We ran r²SCAN on Ni4Be2Al3 (space group I4/mmm) and found that its atomic volume is 10.7 Å3/atom.
We ran r²SCANh on FeCrO3(PO4) (space group P1) and found that its atomic volume is 12.4 Å3/atom.
We ran r²SCAN on cerium hafnium nitride (CeHf3N4) (space group I4/mmm) and found that its atomic volume is 12.6 Å3/atom.
We ran r²SCAN on gadolinium vanadium ruthenium silicide (GdVRu4Si3) (space group P4/nmm) and found that its atomic volume is 15.0 Å3/atom.
When the Ca-Cu-Sn compound CaCuSn (space group P63/mmc) is calculated with PBE, the atomic volume is 22.8 Å3/atom.
We ran r²SCAN+D4 on SbAs3Se6 (space group P1) and found that its atomic volume is 27.3 Å3/atom.
We ran r²SCAN on vanadium nitride (space group P63/mmc) and found that its atomic volume is 8.5 Å3/atom. In the lab, VN (Fm-3m) shows a volume of 8.77 Å³/atom (diffraction).
When nickel oxide (Ni5O6) (space group P4/mmm) is calculated with r²SCAN+U, the atomic volume is 9.6 Å3/atom.